Calculated properties

compound, symmetry, system, theory, remark, result, measured
AlCoMnSn, "F-43m, #216", -, r²SCAN, -, total magnetic moment per atom 1.2 μB/atom, -
LaYAl2O6, R32, -, PBE, -, m_e* 1.30 m₀, -
O6Si2Sn, "C2, #5", under biaxial strain of +0.8% in the (001) plane, PBE, -, directionally averaged hole effective mass (harmonic mean) 2.825 m₀, -
MgCu2-type Zn2Zr, -, P = 2.5 GPa, MACE-MPA-0 (machine-learned potential), -, lowest zone-center optical phonon frequency (negative if imaginary) 101.2 cm^-1, -
β-GaS, "P6_3/mmc, #194", under biaxial strain of +4.5% in the (0001) plane, PBE+D3, -, E(ε) − E(0) 31.71 meV atom⁻¹; direction-averaged in-plane stress σ_ip (positive for tension) 4.867 GPa, -
Al2S4Zn, -, two-dimensional crystal, PBE, -, lowest zone-center optical phonon frequency (negative if imaginary) 46.35 cm^-1, -
Al5NP3As, Imm2, -, PBEsol, -, computed lowest direct bandgap 1.177 eV, -
Sc2TaVAl2As2, Pm, at 3 GPa, PBEsol, -, "near-Fermi-level density of states (DOS, window half-width ≈ 0.2 eV) 0.344 states/eV per atom", -
As3In4P, "P-43m, #215", under biaxial strain of +1.6% in the (001) plane, PET-OMat-S (machine-learned potential), -, average volume per atom 29 Å3/atom, -
NbO6Pb2Zr, "Fm-3m, #225", -, SevenNet-0 (machine-learned potential), without LO-TO splitting, top zone-centre optical mode 747 cm^-1, -
fcc Pt, -, -, PBE, -, average volume per atom 16 Å3/atom, volume 15.09 Å³/atom (diffraction)
spinel Cr2O4Zn, -, under biaxial strain of -1.2% in the (001) plane, rigid-ion Morse (force field), not the ground state, lowest zone-center optical phonon frequency (negative if imaginary) 156.5 cm^-1, -